Calculated properties

CeCu2Si2 [I4/mmm]
functional: r2SCAN+D3
bulk elastic modulus: 119 GPa
experimental value: bulk modulus = 125 GPa

CoSb$_3$ [Im$\bar{3}$]
functional: OFR2
bulk elastic modulus: 96 GPa
experimental value: bulk modulus = 93 GPa (skutterudite)

kagome-staircase Ni$_3$V$_2$O$_8$
functional: revPBE
bulk elastic modulus: 120 GPa
experimental value: bulk modulus = 139 GPa (kagome staircase, orthorhombic, 298 K, third-order Birch-Murnaghan fit, hydrostatic data up to 7.6 GPa, synchrotron powder XRD)

hexagonal LuMnO$_3$ [P6$_3$cm]
functional: optB86b-vdW
bulk elastic modulus: 168 GPa

L12 ZrRh$_3$
functional: vdW-DF-cx
bulk elastic modulus: 236 GPa

Ba2YCu4O8 [Cmmm]
functional: LAK, Reuss's bound, as under hydrostatic pressure
bulk elastic modulus: 104 GPa
experimental value: bulk modulus = 120 GPa (adiabatic)

monazite-(Nd) (NdPO$_4$)
functional: AM05
bulk elastic modulus: 117 GPa
experimental value: bulk modulus = 127 GPa (polycrystal)

bismuthinite (Bi$_2$S$_3$)
functional: AM05
bulk elastic modulus: 27 GPa
experimental value: bulk modulus = 38.9 GPa (powder, pressure-volume equation of state)

AlB2-type VB$_2$ [P6/mmm]
functional: LAK
bulk elastic modulus: 297 GPa
experimental value: bulk modulus = 286 GPa

CuAs2O4 [P42/mbc]
functional: BLYP
remark: it relaxed far from the starting structure
bulk elastic modulus: 7 GPa

chalcopyrite ZnSnAs$_2$ [I$\bar{4}$2d]
functional: revPBE
bulk elastic modulus: 49 GPa

CdSb [Pbca]
functional: rVV10
bulk elastic modulus: 40 GPa

ReB$_4$ [P6$_3$/mmc]
functional: revPBE, Reuss's bound, as under hydrostatic pressure
bulk elastic modulus: 293 GPa

L12 FeNi$_3$ [Pm$\bar{3}$m]
functional: LAK
bulk elastic modulus: 175 GPa

spinel ZnGa2O4 [Fd-3m]
functional: HSE06+D3
bulk elastic modulus: 205 GPa
experimental value: bulk modulus = 233 GPa (spinel)

NaCrSi$_2$O$_6$ [C2/c]
functional: revPBE
bulk elastic modulus: 112 GPa
experimental value: bulk modulus = 134 GPa (with a fitted pressure derivative of 2.0, by high-pressure x-ray diffraction, on a single crystal)